Simulation summary

Crystal & Space group & System & Functional & Remark & Result & experiment \\
\hline
MnS & P6$_3$/mmc & uniaxially strained by -0.8% along [11$\bar{2}$0] & PET-OMat-S (machine-learned potential) & - & strain energy per atom 0.208 meV per atom; uniaxial stress σ (positive in tension) -0.574 GPa & - \\
CuCl & I4$_1$/amd & uniaxially strained by +2.4% along [100] & PBEsol & - & cell volume per atom 20.4 Å3/atom & unstrained CuCl (P63mc): volume 21.25 Å³/atom (diffraction) \\
Ba$_3$Ti$_2$ZrO$_9$ & Cmmm & - & MACE-MPA-0 (machine-learned potential) & - & cell volume per atom 13.9 Å3/atom & - \\
RuPd$_2$NiGe$_2$ & P$\bar{4}$m2 & under biaxial strain of +1% in the (001) plane & AM05 & - & near-Fermi-level density of states (DOS, window half-width ≈ 0.2 eV) 0.765 states/eV per atom & - \\
SrCaHfIrO6 & I-4 & +1.5% uniaxial strain along [100] & PBEsol & - & near-Fermi-level density of states (DOS, window half-width ≈ 0.2 eV) 0.450 states/eV per atom; spin polarization around the Fermi energy -46.06 %; highest spin moment of any atom 0.513 μ_B; strain energy per atom 1.350 meV per atom; uniaxial stress σ (positive in tension) 2.422 GPa & - \\
BAl$_5$N$_5$P & P3m1 & - & LDA & - & cell volume per atom 10.6 Å3/atom & - \\
In$_3$Se$_2$S & - & isolated sheet, ε$_{biax}$ = +0.5% in plane & r2SCAN & doubtful & E$_{vac}$ − E$_{VBM}$ 6.35 eV & - \\
PbSnO2Se & I4mm & - & PBEsol & - & near-Fermi-level density of states (DOS, window half-width ≈ 0.2 eV) 0.411 states/eV per atom & - \\
TiNbC2 & P4/mmm & - & PET-OMat-S (machine-learned potential) & - & elastic stiffness constant C$_{44}$ 146.9 GPa; ν$_{VRH}$ 0.234; polycrystalline longitudinal sound velocity 8.899 km/s; shear sound speed (polycrystalline) 5.243 km/s; Debye temperature derived from elastic moduli 781.2 K & - \\
GeSi$_2$O$_6$ & C222 & under biaxial strain of -1.2% in the (001) plane & CHGNet 0.3.0 (machine-learned potential) & - & strain energy per atom 1.360 meV per atom; average of the two in-plane principal stresses (tension taken as positive) -1.198 GPa & - \\
WAs$_2$ & P6$_2$22 & - & r2SCAN & - & cell volume per atom 16.2 Å3/atom & - \\
diamond (C) & - & - & r2SCAN+rVV10 & - & theoretical minimum direct band gap 5.842 eV & smallest direct gap 7.3 eV (diamond, Γ25'v to Γ15c) \\
Ni3Al & P-3m1 & - & PBE & - & cell volume per atom 11.6 Å3/atom & - \\
PbSrPt$_2$O$_6$ & P$\bar{6}$m2 & - & SevenNet-l3i5 (machine-learned potential) & - & cell volume per atom 15.1 Å3/atom & - \\
HgZnTe2 & R3m & - & PBEsol & - & lattice parameter a 4.440 Å; unit cell dimension c 21.83 Å; calculated density 6.968 g/cm^3; mean NN distance 2.676 Å & - \\
Ga$_3$AlN$_4$ & Pm & - & GW (G0W0 from PBE) & - & theoretical minimum direct band gap 3.666 eV & Ga3AlN4 (alloy, P63mc): band gap 3.95 eV (film, 106 nm, 300 K, spectroscopic ellipsometry) \\
PdAu & R-3m & +2.4% biaxial strain in the (0001) plane & EAM (force field) & - & cell volume per atom 16.2 Å3/atom & - \\
Fe3N4 & Fd-3m & - & PBEsol & - & near-Fermi-level density of states (DOS, window half-width ≈ 0.4 eV) 0.683 states/eV per atom; spin polarization around the Fermi energy -25.39 %; highest spin moment of any atom 1.373 μ_B & - \\
TiWO$_5$ & Pm & under biaxial strain of +2% in the (001) plane & r2SCAN & - & maximum first-shell bond length around titanium 2.175 Å; strain perpendicular to the (001) plane -1.188 % & - \\
FeNbO4 & F222 & - & PBE & - & net magnetic moment μ 0.00 μB/atom & - \\
CdSnSi$_2$O$_7$ & C2 & under biaxial strain of +0.75% in the (001) plane & MACE-MPA-0 (machine-learned potential) & - & cell volume per atom 12.5 Å3/atom & - \\
Sr$_3$ZrTi$_2$O$_9$ & P$\bar{3}$m1 & - & GLLB-SC & - & theoretical minimum direct band gap 4.694 eV & - \\
Cu$_4$In$_3$ScO$_8$ & P2/m & - & r2SCAN & doubtful & harmonic average of the effective mass of holes over crystal directions 2.985 m_e & - \\
Na2SiO3 & Cmc21 & +2% biaxial strain in the (010) plane, other dimensions held & PBEsol & - & strain energy per atom 4.113 meV per atom; average of the two in-plane principal stresses (tension taken as positive) 2.756 GPa & - \\